First-principles data

r²SCAN predicts that cubic trilithium antimonide in Fm-3m has a calculated smallest direct gap of 3.131 eV. In experiments on Li3Sb (Fm-3m), the smallest direct gap is 3.1 eV (film, optical). PBE0@PBE gives cubic gallium monophosphide (+2.4% (001) biaxial strain, out-of-plane dimension fixed) a calculated smallest direct gap of 2.936 eV. Measurements on unstrained GaP (F-43m) find a smallest direct gap of 2.78 eV (298 K, at zone centre). HSE06@PBE predicts that zinc-blende ZnS in F-43m (+0.75% uniaxial deformation along [111]) has a calculated smallest direct gap of 3.380 eV. As measured, unstrained ZnS (zincblende, F-43m) has a band gap of 3.68 eV (300 K). PBEsol+D3(BJ) predicts that zinc-blende AlP in F-43m (+2.4% biaxial strain in the (001) plane, other dimensions held) has a calculated smallest direct gap of 2.850 eV. In experiments on unstrained AlP (F-43m), the smallest direct gap is 3.62 eV (experimental value from Madelung's handbook). PW91 predicts that cubic common salt in Fm-3m (fixed NaBr cell) has a calculated smallest direct gap of 4.523 eV. Experimentally, unstrained NaCl (Fm-3m) has a band gap of 8.97 eV. PBE0@PBE predicts that B1 potassium fluoride (+3% (001) biaxial strain, out-of-plane dimension fixed) has a calculated smallest direct gap of 8.846 eV. Experimentally, unstrained KF (rocksalt, Fm-3m) has a band gap of 10.7 eV. GW (G0W0@PBE) gives rock-salt calcium monoselenide in Fm-3m (pressure: 2 GPa) a calculated smallest direct gap of 4.548 eV. When CaSe (Fm-3m) at ambient pressure is measured, the smallest direct gap is 4.9 eV. GW (G0W0@PBEsol) predicts that trigonal ordered In0.5Al0.5N in P3m1 (ε_biax = -3.6% in the (10-10) plane) has a calculated smallest direct gap of 2.038 eV. Experiment gives In0.5Al0.5N (alloy, wurtzite, P63mc) an optical gap of 2.56 eV (film, sputtered on sapphire, degenerate n-type 10^20-10^21 cm-3, Burstein-Moss shifted). GGA-PBEsol gives antifluorite dirubidium sulfide in Fm-3m (pressure: 6 GPa) a calculated smallest direct gap of 3.069 eV. GW (G0W0@PBE) predicts that cubic perovskite cesium tribromogermanate has a calculated smallest direct gap of 0.934 eV. HSE06@PBE predicts that cubic boron monophosphide (ε_biax = +0.75% in the (110) plane) has a calculated smallest direct gap of 4.154 eV. Experimentally, BP (F-43m) has a smallest direct gap of 4.25 eV (film, photo- and electroreflectance). GW (G0W0@PBE) gives CsCl-type RbI in Pm-3m a calculated smallest direct gap of 5.548 eV. In experiments on RbI (Fm-3m), the optical gap is 5.7 eV (lowest absorption peak).